Simulation summary

When zirconium silicon sulfide (#129) is calculated with r²SCAN, the mean linear thermal expansion at 300 K in the full quasi-harmonic approximation by r2SCAN is 8.8 10⁻⁶/K, the share of the positive part of the expansion at 300 K that modes with a negative Grüneisen parameter cancel, by r2SCAN is 0.00 %, the lowest thermal expansion in any direction at 300 K by r2SCAN is 7.6 10⁻⁶/K and the highest thermal expansion in any direction at 300 K by r2SCAN is 10.1 10⁻⁶/K. We ran r²SCAN on alpha-zinc orthovanadate and found that its mean linear thermal expansion at 300 K in the full quasi-harmonic approximation by r2SCAN is 11.2 10⁻⁶/K and its share of the positive part of the expansion at 300 K that modes with a negative Grüneisen parameter cancel, by r2SCAN is 0.00 %. Experiment gives Zn3V2O8 (Cmce) a linear thermal expansion coefficient of 18.1 10⁻⁶/K (298 to 873 K, mean coefficient). We ran r²SCAN on LaB2C (#166) and found that its mean linear thermal expansion at 300 K in the full quasi-harmonic approximation by r2SCAN is 7.0 10⁻⁶/K and its share of the positive part of the expansion at 300 K that modes with a negative Grüneisen parameter cancel, by r2SCAN is 0.00 %. We ran r2SCAN+rVV10 on TaBSe (#166) and found that its mean linear thermal expansion at 300 K in the full quasi-harmonic approximation by r2SCAN is 6.8 10⁻⁶/K, its share of the positive part of the expansion at 300 K that modes with a negative Grüneisen parameter cancel, by r2SCAN is 0.00 %, its lowest thermal expansion in any direction at 300 K by r2SCAN is 6.0 10⁻⁶/K and its highest thermal expansion in any direction at 300 K by r2SCAN is 7.5 10⁻⁶/K. We ran r²SCAN on Zr2Mo2C3 (C2/m) and found that its mean linear thermal expansion at 300 K in the full quasi-harmonic approximation by r2SCAN is 5.3 10⁻⁶/K and its share of the positive part of the expansion at 300 K that modes with a negative Grüneisen parameter cancel, by r2SCAN is 0.00 %. We ran r²SCAN on TiRhSi (#62) and found that its mean linear thermal expansion at 300 K in the full quasi-harmonic approximation by r2SCAN is 8.3 10⁻⁶/K and its share of the positive part of the expansion at 300 K that modes with a negative Grüneisen parameter cancel, by r2SCAN is 0.00 %. When YZr3N4 (#12) is calculated with r²SCAN, the mean linear thermal expansion at 300 K in the full quasi-harmonic approximation by r2SCAN is 7.1 10⁻⁶/K and the share of the positive part of the expansion at 300 K that modes with a negative Grüneisen parameter cancel, by r2SCAN is 0.00 %. We ran r²SCAN on Ti4Ta2C5 (#12) and found that its mean linear thermal expansion at 300 K in the full quasi-harmonic approximation by r2SCAN is 5.2 10⁻⁶/K and its share of the positive part of the expansion at 300 K that modes with a negative Grüneisen parameter cancel, by r2SCAN is 0.00 %. We ran r²SCAN on corundum-type Mg4Ta2O9 (P-3c1) and found that its mean linear thermal expansion at 300 K in the full quasi-harmonic approximation by r2SCAN is 8.3 10⁻⁶/K and its share of the positive part of the expansion at 300 K that modes with a negative Grüneisen parameter cancel, by r2SCAN is 0.00 %. We ran r²SCAN on epsilon1-copper germanide and found that its mean linear thermal expansion at 300 K in the full quasi-harmonic approximation by r2SCAN is 21.7 10⁻⁶/K and its share of the positive part of the expansion at 300 K that modes with a negative Grüneisen parameter cancel, by r2SCAN is 0.00 %. When B1 tantalum carbide is calculated with r²SCAN, the mean linear thermal expansion at 300 K in the full quasi-harmonic approximation by r2SCAN is 6.2 10⁻⁶/K and the share of the positive part of the expansion at 300 K that modes with a negative Grüneisen parameter cancel, by r2SCAN is 0.00 %. When it is measured, the linear thermal expansion coefficient is 6.29 10⁻⁶/K (293 to 1373 K). When Th3P4-type La3Se4 is calculated with r2SCAN+rVV10, the mean linear thermal expansion at 300 K in the full quasi-harmonic approximation by r2SCAN is 16.8 10⁻⁶/K and the share of the positive part of the expansion at 300 K that modes with a negative Grüneisen parameter cancel, by r2SCAN is 0.00 %.